Calculated properties

alpha-quartz SiO2 in P3221, +2.4% biaxial strain in the (0001) plane by Tersoff (force field) => volume 14.0 Å³ per atom [expt.: unstrained SiO2 (P3221): volume = 12.55 Å³/atom (diffraction)]
3R-tungsten disulfide by PBE+D3(BJ) => volume 17.4 Å³ per atom [expt.: volume = 17.74 Å³/atom (diffraction)]
Cl3 Ge1 I3 In1 Tl1 in R3m, (0001) plane strained biaxially by -2% by rev-vdW-DF2 => lattice constant a 7.443 Å, lattice constant c 17.66 Å, density 5.168 g/cm³, mean distance to the nearest neighbour 2.720 Å, shortest distance from Ge to its first shell of neighbours 2.334 Å, longest distance from Ge to its first shell of neighbours 2.334 Å
AlSb in P-6m2 by rSCAN (remark: doubtful: it includes the strain energy of another functional's geometry) => formation energy 0.39 eV per atom [expt.: AlSb (F-43m): formation enthalpy = -50.4 kJ/mol]
cadmium oxide in Fm-3m by PBE+U => volume 13.4 Å³ per atom [expt.: volume = 12.95 Å³/atom (diffraction)]
Br5 Cd1 Cs3 in I4/mcm by DFT (LDA) => calculated smallest direct gap 3.014 eV
hexagonal cadmium sulfide by DFT-r2SCAN => shear modulus (Hill average) 16.88 GPa, Young's modulus (Hill average) 46.31 GPa, elastic constant C11 84.24 GPa, elastic constant C12 51.89 GPa, elastic constant C13 44.67 GPa [expt.: shear modulus = 15 GPa, Young's modulus = 45 GPa, C11 = 83.1 GPa (single crystal, 298 K), C12 = 52.08 GPa (wurtzite, single crystal, 300 K, adiabatic), C13 = 51 GPa]
As1 Br1 Zn2 in P2, (001) plane strained biaxially by +0.8% by PBE+D3(BJ) => hole mass (harmonic mean over directions) 0.229 m_e, energy relative to the unstrained cell 0.432 meV/atom, mean in-plane stress, positive in tension 0.527 GPa
Hg3 S1 Se1 Te1 in P3m1 by DFT-PBE (remark: doubtful) => formation energy -0.14 eV per atom
ordered CdS0.5Se0.5 in P4/mmm by DFT-PBEsol => elastic constant C44 30.27 GPa
beta-gallium oxide, (001) plane strained biaxially by +2% by HSE06@PBE => calculated band gap 3.32 eV [expt.: unstrained Ga2O3 (monoclinic, C2/m): band gap = 4.9 eV]
Ta2O5 in Pmm2 by PBE0@PBE => calculated smallest direct gap 5.074 eV [expt.: Ta2O5 (Amm2): band gap = 4.0 eV (powder, diffuse reflectance)]
Na2CdSiO4 in C2221 by DFT-r2SCAN => calculated band gap 2.99 eV
In6 Mo1 Ta1 in P4/mmm, (100) plane strained biaxially by +1% by DFT-PBE (remark: doubtful) => density of states within about 0.2 eV of the Fermi level 0.297 states/eV per atom, spin polarisation near the Fermi level 25.09 %
titanium nitride in Fm-3m, same cell size and shape as HfN by DFT-PBE (remark: without LO-TO splitting) => highest zone-center phonon frequency 295 cm⁻¹
TiMnB in Fmmm by DFT-PBEsol => volume 10.0 Å³ per atom
Ag1 As1 Ca1 in P63/mmc by DFT-PBEsol => elastic constant C44 28.59 GPa
ordered Ge0.5Si0.5O2 in P2, -0.5% [001] uniaxial strain by HSE06@PBE => calculated band gap 6.37 eV
Hf2 N7 Zr5 in R-3m, (0001) plane strained biaxially by -0.75% by DFT (LDA) => calculated band gap 0.00 eV
PbSnO2 in P4mm, +1% uniaxial strain along [001] by PBE+D3(BJ) (remark: doubtful) => hole mass (harmonic mean over directions) 2.145 m_e
Ba2 Ir1 O6 Sr1 in Fm-3m by DFT-PBEsol (remark: not the ground state) => volume 15.4 Å³ per atom [expt.: Ba2 Ir1 O6 Sr1 (R-3m): volume = 15.63 Å³/atom (298 K, diffraction)]
InGaS3 in R3c by RPBE (remark: doubtful: it includes the strain energy of another functional's geometry) => formation energy -0.40 eV per atom
Ba2GaTaO6 in P4/mmm, -1.2% biaxial strain in the (100) plane by MACE-MPA-0 (machine-learned potential) => volume 13.6 Å³ per atom
Ge3 Ni2 Pt2 Si1 in Pm, (001) plane strained biaxially by +1% by MACE-MPA-0 (machine-learned potential) => energy relative to the unstrained cell 1.780 meV/atom, mean in-plane stress, positive in tension 1.901 GPa